HSE06 run on K2NaNbO4 (space group I-4, no. 82) finished: calculated energy band gap = 5.5 eV
rev-vdW-DF2 run on Sb2S2Se (space group R3m, no. 160) finished: calculated energy band gap = 0.3 eV; vs measured: Sb2S2Se (alloy, Pnma): band gap 1.42 eV (film, optical transmission)
HSE06 run on Sr2Pb4Sb3As (space group Cm, no. 8) finished: calculated energy band gap = 0.4 eV
BLYP run on MgHg3RhNi (space group C2/m) finished: calculated energy band gap = 0.0 eV
TASK run on CdSe (cadmium selenide) (space group P42/mnm, no. 136) finished: calculated energy band gap = 2.2 eV; vs measured: CdSe (phase not stated): band gap 1.7 eV (n-type electrode)
HSE06 run on In4SbP3 (space group Cm, no. 8) finished: calculated energy band gap = 0.5 eV
MN12-SX run on Cd5STe4 (space group R3m, no. 160), uniaxial strain ∥ [1-100]: +1.6% finished: calculated energy band gap = 1.0 eV
LDA run on NaYSeTe (space group I212121, no. 24) finished: calculated energy band gap = 2.1 eV
HSE06 run on GaAl2P3 (space group C222, no. 21) finished: calculated energy band gap = 2.3 eV
HSE12s run on RuO2 (ruthenium dioxide) (space group P42/mnm, no. 136), applied [110]–[001] shear of +3.6% finished: calculated energy band gap = 0.0 eV; vs measured: unstrained RuO2 (P42/mnm): band gap 0 eV (a metal, no gap)
HSE06 run on YIn3 (space group P63/mmc) finished: calculated energy band gap = 0.0 eV; vs measured: YIn3 (Pm-3m): band gap 0 eV (a metal, no gap)
r²SCAN run on Zr2CSi (space group Pmc21) finished: calculated energy band gap = 0.0 eV